Compound & Symmetry & Case & Functional & Volume [Å³ per atom] & experiment \\
\hline
CaCeFe$_{2}$O$_{6}$ & R32 & - & CHGNet 0.3.0 (machine-learned potential) & 12 & - \\
Ni$_{3}$Cu$_{3}$Sb$_{2}$ & P-4m2 & - & DFT (PBEsol) & 13 & - \\
SrCaO2 & P-6m2 & - & DFT (PBEsol) & 15 & - \\
fcc tantalum & - & - & DFT (PBEsol) & 18 & Ta (P-421m): volume = 18.34 Å³/atom (diffraction) \\
Ge$_{3}$SiO$_{8}$ & P2/m & +1.6% uniaxial strain along [001] & DFT (PBE) & 9 & - \\
MgSnGe$_{2}$O$_{4}$ & I4mm & at 0.5 GPa & rev-vdW-DF2 & 15 & - \\
CsCl-type nickel monoaluminide & - & - & DFT-LDA & 11 & volume = 11.96 Å³/atom (diffraction) \\
beta-cristobalite silica & Fd-3m & +1.2% uniaxial strain along [001] & Vashishta (force field) & 17 & unstrained SiO2 (Fd-3m): volume = 15.04 Å³/atom (diffraction) \\
SrMn$_{2}$As$_{2}$ & P-3m1 & spins ferromagnetic & DFT (PBEsol) & 20 & - \\
LuRe$_{6}$Sn$_{6}$ & P6/mmm & +1.2% biaxial strain in the (0001) plane & DFT (PBEsol) & 19 & - \\
LiAg$_{3}$O$_{2}$ & Ibam & -1% biaxial strain in the (001) plane & DFT (PBE) & 14 & unstrained LiAg3O2 (Ibam): volume = 14.10 Å³/atom (diffraction) \\
Ga8N7As & F-43m & - & DFT (PBE) & 13 & - \\
InB$_{2}$P$_{3}$ & Cmcm & - & rev-vdW-DF2 & 19 & - \\
WMo$_{3}$N$_{4}$ & P-6m2 & -3% uniaxial strain along [0001] & DFT-LDA & 10 & - \\
EuPd4B4 & P42/n & - & PBE+U & 14 & - \\
CdSnO$_{2}$ & P4mm & - & DFT-LDA & 16 & - \\
WGeSi & Ibam & -1.2% uniaxial strain along [010] & r2SCAN meta-GGA & 14 & - \\
Cu$_{3}$Ni & I4/mmm & +1% uniaxial strain along [100] & PET-MAD-S 1.6 (machine-learned potential) & 11 & - \\
Pb$_{2}$HgSn$_{2}$Te$_{5}$ & P4mm & - & r2SCAN meta-GGA & 32 & - \\
wurtzite aluminum arsenide & P6$_{3}$mc & - & CHGNet 0.3.0 (machine-learned potential) & 24 & AlAs (F-43m): volume = 22.67 Å³/atom (diffraction) \\
VNbCSi & R3m & - & DFT (PBEsol) & 13 & - \\
MoSi$_{3}$C$_{4}$ & P3m1 & - & DFT (PBEsol) & 11 & - \\
gallium nitride & - & +0.75% biaxial strain in the (0001) plane & r2SCAN meta-GGA & 12 & unstrained GaN (P63mc): volume = 11.52 Å³/atom (diffraction) \\
CdZnCl4 & I-4 & - & DFT (PBEsol) & 28 & - \\
InAlN$_{2}$ & P3m1 & - & DFT (PBEsol) & 13 & - \\
CdSnSSe & P4/mmm & at 1 GPa & DFT-LDA & 22 & - \\
ScNbO4 & P-4m2 & - & DFT (PBE) & 11 & - \\
CSi$_{9}$ & I-4m2 & - & SevenNet-l3i5 (machine-learned potential) & 18 & - \\
Mg2CdZnS4 & P4mm & - & RPBE+D3+U & 18 & - \\
1T-hafnium disulfide & - & -1% biaxial strain in the (0001) plane & PET-MAD-S 1.6+D3(BJ) (machine-learned potential) & 22 & - \\
Mg2Cd4ZnSe7 & R3m & +2% uniaxial strain along [0001] & DFT (PBEsol) & 27 & - \\
zinc-blende GaSb & F-43m & - & PET-MAD-S 1.6 (machine-learned potential) & 29 & - \\